Computed values

Au(110) slab [Im$\bar{3}$m], film thickness 9.3 Å by PBEsol => DOS within ~0.2 eV of E$_{F}$ 0.327 states/eV per atom
Al2 Ni1 Ru1, (110)-cut slab, ca. 10 Å thick, outermost aluminum exchanged for germanium by PBEsol => DOS within ~0.2 eV of E$_{F}$ 0.348 states/eV per atom
ordered Hf$_{0.25}$Zr$_{0.75}$(0001) slab [P6$_{3}$/mmc], film thickness 5.1 Å by revPBE => DOS within ~0.2 eV of E$_{F}$ 1.634 states/eV per atom
HfTaC2 [P4/mmm], (110) surface, 9.0 Å film by PBEsol => DOS within ~0.2 eV of E$_{F}$ 0.218 states/eV per atom
ordered NiGe$_{0.5}$Si$_{0.5}$(100) slab [Pmn2$_{1}$], film thickness 10.2 Å by PBE => DOS within ~0.2 eV of E$_{F}$ 0.392 states/eV per atom
Pt3Al [I4/mcm] by PW91 => DOS within ~0.2 eV of E$_{F}$ 0.492 states/eV per atom
bcc Fe [Im$\bar{3}$m] by PBEsol => DOS within ~0.2 eV of E$_{F}$ 0.926 states/eV per atom, ⟨v$_{F}$⟩ 4.075 10⁵ m/s, spin polarisation of the electronic states near the Fermi level 47.61 %, maximum local spin moment 2.226 Bohr magnetons; vs measured: ordered moment = 2.2 μB (for Fe, neutron scattering)
B2 MgLi [Pm-3m] by PBEsol => DOS within ~0.2 eV of E$_{F}$ 0.412 states/eV per atom, ⟨v$_{F}$⟩ 9.208 10⁵ m/s